How well do first-principles methods describe spinel CdCr2Se4 (Fd-3m)?

Curie temperature. Calculations give 164 K with r²SCAN+rVV10 fit to orders, Monte Carlo, 169 K with r²SCAN fit to orders, Monte Carlo and 169 K with r²SCAN. Experiment gives 129.5 K (spinel).

Debye temperature. Calculations give 278 K with r²SCAN0, 242 K with BEEF-vdW, 244 K with rev-vdW-DF2, 250 K with PBE, 271 K with HSE06, 252 K with AM05, 241 K with vdW-DF-cx, 259 K with r²SCAN+rVV10, 255 K with LDA, 272 K with PBE0, 248 K with revPBE, 263 K with r²SCAN, 245 K with optB88-vdW and 251 K with PBEsol. In the lab it is 237 K (polycrystal, calorimetric, low-temperature heat capacity) and 360 K (spinel, 90 K).